Simulation summary

Calculations on Mo2SiO7 (P1, triclinic) with r2SCAN+rVV10 yield a volume of 12.5 Å³ per atom.
With DFT-r2SCAN, we obtain for W4ScB (Pmmn, orthorhombic) a net moment of 0.00 μB per atom.
Calculations on Ba2SiSb6 (C2/m, monoclinic) with DFT-r2SCAN yield a density of 5.52 g/cm³, an energy above competing phases of 32 meV/atom, a cohesive energy of 3.25 eV/atom and a states at Fermi level of 0.10 per eV per atom.
With r2SCAN+rVV10, we obtain for the (1-10) surface of Na4CdO3 (P-1) a surface energy of 0.56 J/m².
With DFT-r2SCAN, we obtain for Ruddlesden-Popper MoSr2O4 a shear modulus of 76 GPa and a Young's modulus of 193 GPa.
With r2SCAN+U, we obtain for Sr2YCoO5 (P21) a density of 5.27 g/cm³ and an energy above competing phases of 52 meV/atom.
Calculations on Mn2SrN2 (I4/mmm, tetragonal) with DFT-r2SCAN yield an energy of formation of -0.64 eV per atom.
With the RPA on the volume (on r2SCAN's orbitals), we obtain for Ag2SiO3 (P212121, orthorhombic) a volume by the RPA of 13.40 Å³ per atom. In experiments on Ag2SiO3 (P212121), the volume is 13.35 Å³/atom (diffraction).
With r2SCAN+D4, we obtain for Zr2TeBr2 (P63/mmc) a bulk modulus of 37 GPa.
Calculations on Au3B7O13Cl (F-43c, cubic) with DFT-HSE06 yield a calculated least direct gap of 2.18 eV.
Calculations on IrMn2O6 (P21/c, monoclinic) with r2SCAN+U yield a net moment of 0.56 μB per atom.
With DFT-r2SCAN, we obtain for TiMo3B8 (P21/m) an energy of formation of -0.59 eV per atom.
With r2SCAN+DMFT at 600 K with a fixed double counting, paramagnetic, we obtain for Nb2Hf2C3 (C2/m, monoclinic) a paramagnet's gap by DMFT of 0.0 eV, a mass enhancement by DMFT of 1.05, an electronic heat capacity coefficient γ by DMFT, per formula unit of 4.9 mJ/(mol K²), a largest instantaneous local moment along one axis by DMFT of 1.66 μB and a paramagnet's largest lasting local moment along one axis by DMFT of 0.06 μB.
Calculations on Ni2Ca2O5 (Pbam, orthorhombic) with DFT-r2SCAN yield a calculated band gap of 0.00 eV.
With DFT-HSE06, we obtain for β-cristobalite SiO2 (I-42d) an energy of formation of -2.93 eV per atom. Measurements on SiO2 (α quartz, P3121) find a formation enthalpy of -911 kJ/mol (298.15 K).
With HSE06 fit to orders, Monte Carlo, we obtain for VMg2O3 (Pmma, orthorhombic) (transition: Néel) (remark: from a model that lacks a coupling along its rows) a Néel temperature by the fit to orders in HSE06 of 175 K.
Calculations on VMgCuCaSe4 (P21/m, monoclinic) with DFT-r2SCAN yield an energy of formation of -1.25 eV per atom.
Calculations on Fe3Nb3H (Fd-3m, cubic) (double counting: fixed, bands: pbesol, kelvin: 600) with PBEsol+DMFT at 600 K with a fixed double counting yield a magnetic ions' share of the states at the poorer edge of the gap by DMFT, taken as 0 if there is no gap or a wide band sets it of 0.00 %.
Calculations on Fe3Sr5F19 (Cc, monoclinic) with r2SCAN+U yield an energy of formation of -3.54 eV per atom.
Calculations on Be7BP3 (R3m, rhombohedral) with DFT-r2SCAN yield a density of 2.26 g/cm³ and a cohesive energy of 4.08 eV/atom.
Calculations on NiCu2O3 (C2/m, monoclinic) with r2SCAN+U yield a net moment of 0.00 μB per atom.
With r2SCAN+U, we obtain for LiNi2Fe3O10B2 (Pbam, orthorhombic) a bulk modulus of 166 GPa.
With DFT-r2SCAN, we obtain for RhAg2F6 (P42/mnm, tetragonal) a density of 5.37 g/cm³, an energy above competing phases of -12 meV/atom and a cohesive energy of 3.37 eV/atom.
Calculations on W3CrFe3Ba3O18 (P3, trigonal) with r2SCAN+U yield a shear modulus of 54 GPa and a Young's modulus of 141 GPa.